DFT results

1. alpha-SnSe (space group Pnma): DD-RSH-CAM with spin-orbit coupling calculated bandgap 0.94 eV [lab value: band gap = 0.88 eV (polycrystal, 95% dense, UV-Vis-NIR reflectance)]
2. HgGaAsS (space group R3m): HSE calculated bandgap 0.82 eV
3. NbTlOF4 (space group Pbcm): HSE calculated bandgap 4.07 eV
4. Rb2MgGeCl6 (space group R-3): r²SCAN+rVV10 calculated bandgap 3.55 eV
5. potassium bromide (space group P6_3/mmc), non-spin-polarized: r²SCAN calculated bandgap 4.76 eV [lab value: KBr (Fm-3m): band gap = 7.4 eV]
6. Mo5N6 (space group P63/mcm): r²SCAN calculated bandgap 0.00 eV
7. caesium tin chloride (space group R3c): HSE calculated bandgap 3.43 eV [lab value: CsSnCl3 (phase not stated): optical gap = 2.88 eV (optical transmission)]
8. Ag5AsS4Cl2 (space group Amm2): DD-RSH-CAM with spin-orbit coupling calculated bandgap 2.61 eV
9. caesium silver antimony iodide double perovskite: HSE calculated bandgap 0.85 eV
10. Cs2TeSe2 (space group Immm): HSE calculated bandgap 1.18 eV
11. Sn2SrP2 (space group P-3m1): HSE calculated bandgap 0.25 eV
12. WTaRbO6 (space group P4_1): r²SCAN calculated bandgap 3.75 eV [lab value: WTaRbO6 (Fd-3m): band gap = 3.8 eV (powder)]
13. CaPd7H2 (space group Fm-3m): r²SCAN calculated bandgap 0.00 eV
14. Cd3AgRbTe4 (space group Cm): HSE calculated bandgap 1.41 eV
15. SrV2O6 (space group C2/m): HSE calculated bandgap 4.53 eV
16. thallium monofluoride (space group P4/nmm): G0W0 with spin-orbit coupling calculated bandgap 4.53 eV
17. Li2TlYO4 (space group I-4m2): HSE calculated bandgap 1.65 eV
18. caesium lithium molybdate (space group I-4): HSE calculated bandgap 6.02 eV [lab value: CsLiMoO4 (F-43m): optical gap = 4.2 eV (single crystal, optical absorption edge)]
19. K4P2S6 (space group C2/m): r²SCAN calculated bandgap 3.21 eV
20. SnLi2GeS4 (space group I-42m): G0W0 with spin-orbit coupling calculated bandgap 2.52 eV
21. silver metaantimonate (space group R-3c): HSE calculated bandgap 1.05 eV [lab value: AgSbO3 (ilmenite, R-3): band gap = 2.5 eV (ceramic, 300 K, spectroscopic ellipsometry)]
22. Sr2Sb2O2Se3 (space group C2/m): r²SCAN+rVV10 calculated bandgap 0.88 eV [lab value: Sr2Sb2O2Se3 (P21/c): band gap = 1.72 eV (powder, diffuse reflectance)]
23. CuNbP2 (space group I-42d): HSE calculated bandgap 0.00 eV
24. Sr4SiI4 (space group C2/m): HSE calculated bandgap 0.96 eV
25. tetragonal lanthanum orthoniobate: PBE0 calculated bandgap 6.65 eV [lab value: LaNbO4 (monoclinic fergusonite, C2/c): band gap = 4.35 eV (powder, UV-vis diffuse reflectance)]
26. K2GeO6H6 (space group R-3): HSE calculated bandgap 6.27 eV
27. RhNi3H4 (space group Pm-3m): r²SCAN calculated bandgap 0.00 eV
28. ZrCdTl2S4 (space group C2/c): HSE calculated bandgap 1.37 eV
29. ScAgCs2Cl6 (space group Fm-3m): HSE calculated bandgap 4.90 eV
30. In2HgO4 (space group Fd-3m): r²SCAN calculated bandgap 0.68 eV
31. caesium disulfate (space group C2): HSE calculated bandgap 6.80 eV
32. PtY2As2 (space group P6_3mc): r²SCAN calculated bandgap 0.00 eV